Simulation summary

[DFT (PBEsol)] NaCoF₄ (Cmmm), -1.5% biaxial strain in the (001) plane: net moment = 0.67 μB/atom
[DFT (PBEsol)] Fe5Co2Pd2Ni (Amm2), -1% uniaxial strain along [100]: net moment = 1.85 μB/atom
[DFT (PBEsol)] LaMn₂Si₂ (I4/mmm), +3% biaxial strain in the (001) plane: net moment = 0.69 μB/atom; vs expt.: LaMn2Si2 (I4/mmm): net moment = 0.688 μB/atom (give or take 0.08, the ferromagnetic component of a canted order, at 3 K, by neutron diffraction, on a powder)
[r2SCAN meta-GGA] Sr₃HfMn₂O₉ (P3̄m1): net moment = 0.00 μB/atom
[AM05] FeGaO₃ (R32): net moment = 0.00 μB/atom; vs expt.: FeGaO3 (orthorhombic Pc2_1n, Pna21): saturation moment per atom = 0.09 μB (ceramic, 5 K, vibrating sample magnetometry)
[PBE+U] Mn₃Fe₂O₅ (R3̄m): net moment = 2.30 μB/atom
[DFT (PBE)] tetragonal Mn₂Sb: net moment = 0.00 μB/atom; vs expt.: saturation moment per atom = 0.624 μB
[r2SCAN+rVV10] ordered Cd₁.₅Mg₀.₅CoO₃ (P31m) (remark: not the ground state): net moment = 0.50 μB/atom
[DFT (PBE)] HfVN₂ (P4/mmm), on the lattice of HfNbN2: net moment = 0.46 μB/atom
[revTPSS] Cu₂CoAl (P3m1), on the lattice of Ir2CoAl (remark: doubtful): net moment = 0.32 μB/atom
[rSCAN] TiTaO₄ (P4̄m2), on the lattice of ScTaO4: net moment = 0.16 μB/atom
[r2SCAN meta-GGA] MnAs₂F₁₂ (I4̄2d): net moment = 0.33 μB/atom